formula	space group	case	functional	remark	result	measured
orthorhombic InNi4Sb	Cmcm	-	r2SCAN+rVV10	-	E_f -0.2 eV atom⁻¹	-
cubic UB12	Fm-3m	-	r2SCAN	-	average volume per atom 8 Å^3/atom	volume 8.01 Å³/atom (diffraction)
rhombohedral LaSeI	R-3m	-	r2SCAN	-	E_f -2.1 eV atom⁻¹	-
monoclinic ReSrN3	C2/c	-	G0W0 with spin-orbit coupling	-	calculated E_g 3.3 eV	-
rhombohedral MgSb2Te4	R-3m	-	HSE06	-	calculated E_g 1.0 eV	-
trigonal SmK3Sb2O6	P-3m1	-	r2SCANh	4f levels left out	calculated E_g 3.9 eV	-
rhombohedral YNaSe2	R-3m	temperature: 300, mass of: Na, mass: 39.1	Boltzmann equation in r2SCAN, with Na's mass set to 39.1	-	off-diagonal share of the phonon thermal conductivity at room temperature from r2SCAN Boltzmann transport with one atomic species assigned a different mass 2.80 %; four-phonon scattering fraction for heat-carrying modes at room temperature from the Boltzmann transport equation with r2SCAN and an altered atomic mass for one element 18.8 %; phonon MFP at 50% κ_L accumulation at room temperature from the r2SCAN BTE with the atomic mass of one element modified 14.3 nm; lattice thermal conductivity along the a axis at room temperature from the Boltzmann transport equation in r2SCAN with the atomic mass of one element changed 4.42 W/m·K; b-axis lattice thermal conductivity at room temperature (BTE, r2SCAN) with the atomic mass of one element changed 4.42 W/m·K; c-axis lattice thermal conductivity at room temperature from the Boltzmann transport equation in r2SCAN with the atomic mass of one element altered 1.54 W/m·K	-
orthorhombic Au3Y	Pmmn	-	r2SCAN	-	elastic shear modulus 28 GPa; modulus of elasticity in tension 78 GPa	-
orthorhombic Cu2GeTeS2	Imm2	-	r2SCAN	-	ε(0) 14	-
rhombohedral ordered SrTe0.25Se0.75	R3m	-	r2SCAN	-	r2SCAN high-frequency relative permittivity 3.57	-
orthorhombic ThBa3Se7	Imm2	-	Boltzmann equation in r2SCAN+rVV10	-	wave-like tunneling fraction of the lattice thermal conductivity at room temperature from r2SCAN with van der Waals corrections 8.38 %; κ_ph anisotropy ratio (max/min, 300 K, r2SCAN-BTE) 1.34; smallest eigenvalue of the κ_L tensor at room temperature (r2SCAN-BTE) 1.32 W/m·K; mean relative phonon linewidth at room temperature (dispersion-corrected r2SCAN) 1.9 %; r2SCAN BTE lattice thermal conductivity at room temperature, averaged over x, y and z 1.50 W/m·K	-
orthorhombic CoHoGe	Pnma	-	r2SCAN	-	average volume per atom 17 Å^3/atom	-
ZnAl2GeN4	Pmn21	-	r2SCANh	-	ion-clamped dielectric constant 4.61; minimum optical phonon frequency at q = 0 143 cm⁻¹; highest Γ-point phonon frequency including LO–TO splitting 885 cm⁻¹	-
Cu4Au3Al2	P-1	(122) surface	r2SCAN	-	work function Φ 4.9 eV	-
trigonal GdLa2O3	P-3m1	-	Meep, on r2SCAN	-	wire-grid polarizer extinction ratio at 365 nm 6.0 dB; wire-grid transmittance T at λ = 365 nm 50 %	-
alpha-PbO2-type ZnF2	-	(221) slab	r2SCAN	-	surface energy σ 0.7 J/m^2	-